DFT results

L12 TiPd3 (Pm-3m), -1.5% uniaxial strain along [111]
functional: OFR2
remark: doubtful: the average over energy may be far from the value at the Fermi level itself, and can even change the other way
mean density of states in a window of roughly ±0.2 eV centred on E_F: 0.481 states/eV per atom
average band velocity magnitude at E_F: 2.266 10⁵ m/s

tetragonal MnAl (manganese aluminum) (P4/mmm), at 15 GPa
functional: PBEsol
calculated electronic band gap: 0.00 eV

orthorhombic GaMgLiO3 (Imm2)
functional: rSCAN
remark: doubtful
harmonic average of the effective mass of holes over crystal directions: 1.562 m_e

Mo4S3SeTe4 (P3m1), +0.8% biaxial strain in the (0001) plane
functional: r²SCAN+rVV10
lowest ω_opt(Γ) (< 0 if imaginary): 15.63 cm⁻¹

RbCuS (I4/mmm), started as I-4m2
functional: r²SCANh
calculated electronic band gap: 2.51 eV

trigonal ordered Ga0.625Al0.375Te0.125Se0.875 (P3m1)
functional: rVV10
remark: doubtful: the gap is so narrow that the bands may be inverted
harmonic average of the effective mass of holes over crystal directions: 0.262 m_e

MgMnC2O6 (R-3), -1% biaxial strain in the (10-10) plane
functional: PET-OMat-S (machine-learned potential)
lowest ω_opt(Γ) (< 0 if imaginary): 170.5 cm⁻¹

Al2BAs3 (P3m1), -1% uniaxial strain along [0001]
functional: HSEsol
calculated electronic band gap: 1.16 eV

orthorhombic MoGeSi (Cmmm)
functional: PBEsol
formation energy: -0.40 eV/atom

β-beryllium oxide
functional: PBEsol
remark: without LO-TO splitting
highest Γ-point phonon frequency: 967 cm⁻¹
measured: BeO (bromellite, P63mc): highest zone-centre phonon 1097 cm⁻¹ (Raman)

tetragonal Al5PtNi4 (P4/mmm)
functional: HSE06
cell volume per atom: 12.3 Å^3/atom

monoclinic FeCr2S4 (iron chromium sulfide) (C2/m), at 12 GPa
functional: HSE06
cell volume per atom: 12.3 Å^3/atom
measured: FeCr2S4 (Fd-3m) at ambient pressure: volume 17.83 Å³/atom (diffraction)

rhombohedral Al3PtY2 (R-3m)
functional: PBEsol
remark: without LO-TO splitting
highest Γ-point phonon frequency: 377 cm⁻¹

trigonal ordered Ga0.125Al0.875P (P3m1)
functional: r²SCAN
formation energy: -0.71 eV/atom

rhombohedral IrNaSe2 (R-3m)
functional: PBEsol
average electron effective mass: 0.26 m_e

orthorhombic Rh3Co3Nb2 (Fmmm)
functional: HSE06
cell volume per atom: 13.0 Å^3/atom

La4AlPt3Ge4 (C2)
functional: optB86b-vdW
remark: doubtful: it includes the strain energy of another functional's geometry
mixing enthalpy with respect to I41md LaAlGe and I41md LaPtGe: 12.36 meV atom⁻¹

corundum-type gallium oxide
functional: PET-OMAD-S (machine-learned potential)
cell volume per atom: 9.7 Å^3/atom
measured: Ga2O3 (C2/m): volume 10.44 Å³/atom (273 K, diffraction)

orthorhombic LiGeNO (Pmmn)
functional: r²SCAN
unit-cell parameter a: 2.874 Å
lattice parameter b: 4.019 Å
c-axis lattice parameter: 5.996 Å
ρ_calc: 5.255 g/cm^3
average nearest-neighbour interatomic distance: 1.975 Å
mean interatomic distance between germanium and its 6 nearest neighbouring atoms: 1.982 Å

orthorhombic SnPdNi2 (Cmcm)
functional: HISS
mean density of states in a window of roughly ±0.2 eV centred on E_F: 0.287 states/eV per atom

hexagonal AgCu (P-6m2), on the lattice of PdAg
functional: r²SCAN
mean density of states in a window of roughly ±0.2 eV centred on E_F: 0.306 states/eV per atom
average band velocity magnitude at E_F: 11.88 10⁵ m/s
Drude plasma energy ħω_p averaged over directions: 8.673 eV
intraband plasma energy for polarisation parallel to the basal plane: 8.801 eV
ħω_p,c: 8.411 eV
directionally averaged resistivity–mean free path product: 8.128 10⁻¹⁶ Ω m²

LaZrGe (Fmmm)
functional: HSE06
mean density of states in a window of roughly ±0.4 eV centred on E_F: 1.056 states/eV per atom

HfSnPt2Se8 (P2/m)
functional: rVV10
remark: without LO-TO splitting
highest Γ-point phonon frequency: 220 cm⁻¹

rhombohedral ordered Ge0.4Si0.6 (R-3m)
functional: PET-OMAD-S (machine-learned potential)
cell volume per atom: 21.0 Å^3/atom